Calculated properties

formula  space group  theory  remark  formation energy per atom [eV per atom]  observed
In2Ga5P3As4  R3m  optB88-vdW  doubtful: it includes the strain energy of another functional's geometry  -0.30  -
W2Ag  Fmmm  SCAN  doubtful: it includes the strain energy of another functional's geometry  0.47  -
rubidium dichloroiodide (RbICl2)  P63/mmc  PBEsol+D3(BJ)  -  -1.32  RbICl2 (Pnma): formation enthalpy -491.3 kJ/mol, or -1.273 eV/atom (powder, reaction calorimetry with aqueous silver nitrate)
Ti4NbS5Se5  P3m1  DFT-HSE06  doubtful: it includes the strain energy of another functional's geometry  -1.30  -
Hg6S5Se  P31m  DFT-r2SCAN  -  -0.23  -
Hf2TiFe6Sn3  Immm  DFT-PBEsol  -  -0.32  -
CsTiO6Cl  P312  DFT (LDA)  doubtful: it includes the strain energy of another functional's geometry  -1.37  -
PdMn3B2  Fmm2  MACE-MPA-0 (machine-learned potential)  -  -0.21  -
SrPtAl2Si  I4mm  DFT-r2SCAN  -  -0.84  -
FeWF6  Fm-3m  DFT-r2SCAN  -  -2.50  -
Mg2CoZn2Hg  C2/m  PET-OMat-S (machine-learned potential)  -  -0.06  -
CdSbP  P3m1  DFT-HSE06  doubtful: it includes the strain energy of another functional's geometry  0.16  -
CdIn4P4Se  R3m  MACE-MPA-0 (machine-learned potential)  -  -0.30  -
CdHgO2  I-42d  DFT-PBEsol  -  -0.61  -
LiCuSc2Te4  I-42m  DFT-HSE06  -  -1.01  -
MgTiRhIn  F-43m  WC  -  -0.41  -
MgSn5  P-6m2  DFT-HSE06  -  0.11  -
HfNi2Si2  I4/mmm  BLYP  -  -0.57  -
Au2GeSe3  Imm2  DFT-HSE06  -  -0.07  -
TiCo3B  Pm-3m  DFT-HSE06  -  0.05  -
ZrTi2VN4  R3m  DFT-PBEsol  -  -1.69  -
Sr2Ca2Zn2BiAs3  Cm  BEEF-vdW  -  -0.91  -
Bi4Sb2Se3  P-3m1  rVV10  -  -0.16  -
Y3Ir2Au  P4/mmm  DFT-r2SCAN  -  -0.91  -